DFT results

1. ZrTiNbN4 (Amm2): r²SCAN calculated band-gap energy 0.00 eV
2. Zn₂Te₃O₈ (C2/c): HSE calculated band-gap energy 4.68 eV; vs observed: band gap 3.75 eV (single crystal, optical absorption)
3. Ba2NiScPO3 (P4/nmm): GGA-PBEsol calculated band-gap energy 0.00 eV
4. NaTbO2 (I41/amd): r²SCAN (remark: 4f levels left out) calculated band-gap energy 4.73 eV
5. ordered Mg₀.₈Hg₀.₂Se (I4̄m2): HSE calculated band-gap energy 2.35 eV
6. In₄₈Li₁₆Na₈N (Fmmm), no spin: r²SCAN calculated band-gap energy 0.00 eV
7. Mg2In2Te5 (C2): HSE calculated band-gap energy 2.03 eV
8. GaHo₃S₆ (Cmc2₁): HSE (remark: 4f levels left out) calculated band-gap energy 3.02 eV; vs observed: band gap 3.03 eV (powder, optical absorption edge)
9. selenium hexafluoride (R3̄): HSE06+D3 calculated band-gap energy 7.44 eV
10. ScBiO₄ (P2/c): evGW0 calculated band-gap energy 2.91 eV
11. SnMg₇ (P6̄m2): r²SCAN calculated band-gap energy 0.00 eV
12. AlTaO3 (C2/m): HSE calculated band-gap energy 0.95 eV
13. WLa₆O₁₂ (R3̄): HSE calculated band-gap energy 4.59 eV
14. GeC₆P₂H₁₈Cl₄ (P2₁/c): HSE calculated band-gap energy 4.30 eV
15. BYF (C2/m): DD-r²SCANH with spin-orbit coupling calculated band-gap energy 12.46 eV
16. W₂Rb₃N₅ (I4₁): r²SCAN calculated band-gap energy 2.44 eV
17. Ag2CdGeS4 (I-4): HSE calculated band-gap energy 1.94 eV; vs observed: Ag2CdGeS4 (orthorhombic): band gap 2.32 eV
18. InDy₃Se₂ (P3̄m1): HSE (remark: 4f levels left out) calculated band-gap energy 0.00 eV
19. Ge₃₂Se₃₁S (Pm3̄m): HSE calculated band-gap energy 0.15 eV
20. SbTeS5 (P1): HSE calculated band-gap energy 1.95 eV
21. fergusonite YNbO4 (C2/c): r²SCAN calculated band-gap energy 4.14 eV; vs observed: band gap 4.1 eV (powder, absorption edge and luminescence excitation)
22. In₃AsO₇ (C222₁): G0W0 with spin-orbit coupling calculated band-gap energy 2.81 eV
23. calcium titanate (P6₃/mmc): HSE calculated band-gap energy 3.49 eV; vs observed: CaTiO3 (orthorhombic perovskite, Pnma): band gap 3.5 eV
24. GaIn₂TlSe₄ (I222): HSE calculated band-gap energy 0.70 eV
25. Cu₂SrO₂ (I4₁/amd): DD-RSH-CAM with spin-orbit coupling calculated band-gap energy 4.15 eV; vs observed: band gap 3.2 eV (p-type)
26. AgBaSF (P4/nmm): HSE calculated band-gap energy 2.59 eV
27. In₈As₈OS₃₁ (P1): HSEsol calculated band-gap energy 3.03 eV
28. W₆VMnBa₂₄O₄₈ (Fm3̄m), no spin: HSE calculated band-gap energy 1.21 eV
29. NbPr₂NaO₆ (P2₁/c): HSE (remark: 4f levels left out) calculated band-gap energy 5.11 eV
30. CZTS (Pmn2₁): HSE calculated band-gap energy 1.22 eV
31. lithium beryllium silicate (Pc): GW (G0W0@r²SCAN) calculated band-gap energy 9.83 eV
32. K2PbCr2O8 (R-3m): HSE calculated band-gap energy 3.63 eV